Simulation summary

Ag1 Ge3 Rh2 Sc3 (Amm2) by SevenNet-l3i5 (machine-learned potential) (remark: doubtful: the cell and its end members may not have kept one structure) => energy of mixing from ScRhGe and ScAgGe in the P-62m structure 14.16 meV/atom
(001)-oriented Au2 Nb1 surface (I4/mmm), 18.1 Å film by HSE => work function 4.24 eV
Mg1 Rh1 Zr1 (P4/nmm), Pb incorporated on the Mg sublattice, 1 in 18 by r²SCAN+SOC => density of states within about 0.4 eV of the Fermi level 0.567 states/eV per atom
MgCdSe2 (Cm), (010) surface, 8.5 Å film by HISS+SOC => ionization potential 6.86 eV
Au15AgIn4 (P4/mmm), neutral In vacancy (site 2 of 2), 40-atom cell by GGA-PBEsol => density of states within about 0.4 eV of the Fermi level 0.334 states/eV per atom
NaCl-type cadmium selenide by AM05 => density of states within about 0.4 eV of the Fermi level 0.335 states/eV per atom
Ca1 O4 Sr3 (Pm3̄m), F incorporated on the O sublattice (next to 6 Sr), 1 in 16 by r²SCAN+D4 (remark: doubtful: the moment doesn't fit the electron count, so bands are partly filled on this k-mesh) => net spin moment of the cell 0.769 μB, largest spin moment on one atom 0.025 μB
FePt4Zn (P4/mmm) by GGA-PBEsol => magnetic moment 0.59 μB/atom
Al1 Ga3 In3 Sb7 (Cm) by HSEsol => calculated widest gap near the Fermi level 0.390 eV, calculated gap between filled and empty levels 0.390 eV
(110)-oriented gallium monoxide surface (Imm2), 11.5 Å film by SG4 => calculated band gap 0.00 eV
Ca2MgPt4Si3 (P-4m2), Ni substituting for Si (4-fold site), 1 in 12 by SG4 => density of states within about 0.4 eV of the Fermi level 0.528 states/eV per atom
WMoSi3C5 (R3m), B substituting for C (next to 1 Mo and 3 Si), 1 in 20 by PET-OMat-S (machine-learned potential) => substitution energy 1.18 eV
NaLiPb2S3 (Cm) by PET-MAD-S 1.6 (machine-learned potential) => shear modulus (Hill average) 15.55 GPa, Young's modulus (Hill average) 38.35 GPa, highest zone-centre vibration of the computed cell 357.4 cm⁻¹, Poisson's ratio (Hill average) 0.233, longitudinal speed of sound in a polycrystal 3.026 km/s, transverse speed of sound in a polycrystal 1.786 km/s
In7 P4 Sb3 (P1), neutral Sb-on-P antisite defect (site 4 of 4), 28-atom cell, from the pure elements by HSE (remark: doubtful: it includes the strain energy of another functional's geometry) => formation energy 0.25 eV
CsRbBr2F2 (I4mm), (110) surface, 11.8 Å film by HISS => electron affinity 2.51 eV
Ba5P4 (Cmce) by HSE => lattice constant a 16.61 Å, lattice constant b 8.375 Å, lattice constant c 8.460 Å, density 4.575 g/cm³, mean distance to the nearest neighbour 3.012 Å, shortest distance between two atoms 2.289 Å [experimental value: a = 16.521, b = 8.342, c = 8.422 Å (on the paper's own axes)]
Nb4 Ru5 Zn1 (P4/mmm) by HSE => calculated band gap 0.00 eV
(010)-oriented Mo2 Ta2 W1 surface (Fmm2), 4.6 Å film by r²SCAN => work function 4.64 eV
Ca5MgS6 (C2/m), neutral Li interstitial, 36-atom cell, from the pure elements by HSE (remark: doubtful: it includes the strain energy of another functional's geometry) => formation energy 1.43 eV
Ba1 Cu2 P4 (Fddd), O incorporated on the P sublattice, 1 in 24 by GAM => density of states within about 0.4 eV of the Fermi level 0.169 states/eV per atom
(110)-oriented Ag1 Cu1 Hf1 In1 surface (F4̄3m), 6.9 Å film by optB88-vdW => work function 4.69 eV
Ir1 K2 O4 (C2/m), neutral O monovacancy (next to 1 Ir), 28-atom cell, from the pure elements by GGA-PBEsol (remark: doubtful) => formation energy 1.99 eV
W6Ag (R-3), (10-10) surface, 10.3 Å film by HSE => work function 4.76 eV
Fe1 Rb1 Se2 (C2/c), As incorporated on the Se sublattice, 1 in 16 by LDA (remark: doubtful: it includes the strain energy of another functional's geometry) => substitution energy 1.73 eV